Simulation summary

With DFT (PBEsol), we obtain for VPdAu (Pmmm) (1 + 1 superlattice) a density of states within about 0.4 eV of the Fermi level of 0.831 states/eV per atom.

With PBEsol+SOC, we obtain for AlCo2Fe (Fm-3m, cubic) a density of states within about 0.4 eV of the Fermi level of 0.492 states/eV per atom, a largest spin moment on one atom of 2.701 μB and a largest orbital moment on one atom, in size of 0.051 μB. In the lab, CoFe0.5Al0.5 (Pm-3m) shows an ordered moment of 2.68 μB (film, 10 nm, for Fe, 300 K, XMCD sum rules).

With DFT (r2SCAN), we obtain for RhNb3 (Pm-3n, cubic) a density of states within about 0.4 eV of the Fermi level of 0.823 states/eV per atom.

With WC, we obtain for NbHfCS (P-6m2, hexagonal) a density of states within about 0.4 eV of the Fermi level of 0.346 states/eV per atom.

Calculations on LaCoInGaBi (Pmmm) (1 + 1 superlattice) with vdW-DF yield a density of states within about 0.4 eV of the Fermi level of 0.711 states/eV per atom, a shear modulus (Hill average) of 21.81 GPa, a Young's modulus (Hill average) of 57.35 GPa, a Poisson's ratio (Hill average) of 0.315, a longitudinal speed of sound in a polycrystal of 3.300 km/s and a transverse speed of sound in a polycrystal of 1.715 km/s.

Calculations on YSi3 (Cmcm, orthorhombic) with hybrid DFT (HSE06) yield a density of states within about 0.4 eV of the Fermi level of 0.281 states/eV per atom.

With optPBE-vdW, we obtain for ZnAlAu (P4/nmm, tetragonal) (superlattice, 1/1 stacking) a density of states within about 0.4 eV of the Fermi level of 0.356 states/eV per atom.

Calculations on PtPdV6 (Pm-3, cubic) (superlattice, 1/1 stacking) with LDA+SOC yield a density of states within about 0.4 eV of the Fermi level of 1.316 states/eV per atom.